compound & symmetry & system & theory & remark & formation energy per atom [eV per atom] & observed \\
\hline
GaAlN$_{2}$ & P3m1, trigonal & - & DFT (r2SCAN) & doubtful: it includes the strain energy of another functional's geometry & -1.1 & - \\
Ni$_{4}$AuCuSn$_{2}$ & R$\bar{3}$m, rhombohedral & - & MACE-MPA-0 (machine-learned potential) & - & -0.1 & - \\
pyrite-type platinum diphosphide & Pa$\bar{3}$, cubic & - & DFT (r2SCAN) & - & -0.8 & - \\
In$_{2}$TeSe & - & 2D form & MACE-MPA-0+D3(BJ) (machine-learned potential) & - & -0.3 & - \\
InGaP$_{2}$ & Pmn2$_{1}$, orthorhombic & - & PET-OMat-S+D3(BJ) (machine-learned potential) & - & -0.3 & - \\
SrZrPd2Sb2 & R3m & - & SCAN & doubtful: it includes the strain energy of another functional's geometry & -1.0 & - \\
TaMoN$_{2}$ & P$\bar{3}$m1, trigonal & - & PET-MAD-S 1.6 (machine-learned potential) & - & -0.8 & - \\
δ′-Ti2N & I41/amd & - & SevenNet-l3i5 (machine-learned potential) & - & -1.4 & Ti2N (P42/mnm): formation enthalpy -397.4 kJ/mol, or -1.373 eV/atom (handbook value quoted as experimental) \\
AlB3N4 & - & sheet & r2SCAN+D4 & doubtful: it includes the strain energy of another functional's geometry & -1.0 & - \\
niobium phosphide & I4$_{1}$md, tetragonal & - & SCAN & doubtful: it includes the strain energy of another functional's geometry & -1.1 & - \\
HfZrTi$_{2}$Ge$_{4}$Si$_{4}$ & C2, monoclinic & - & DFT-PBE & - & -0.5 & - \\
Y$_{3}$NbO$_{7}$ & Cmcm, orthorhombic & - & MACE-MPA-0 (machine-learned potential) & - & -3.5 & - \\
IrPd$_{2}$NiGe$_{2}$ & P$\bar{4}$m2, tetragonal & - & DFT-PBEsol & doubtful: it includes the strain energy of another functional's geometry & -0.4 & - \\
PbCl2-type ThS2 & Pnma & - & DFT (LDA) & doubtful: it includes the strain energy of another functional's geometry & -2.2 & formation enthalpy -2.164 eV/atom (298 K) \\
YSc$_{2}$N$_{3}$ & I4/mmm, tetragonal & - & DFT (r2SCAN) & - & -2.1 & - \\
PbZnSe2 & R3m & - & DFT-PBE & doubtful: it includes the strain energy of another functional's geometry & -0.4 & - \\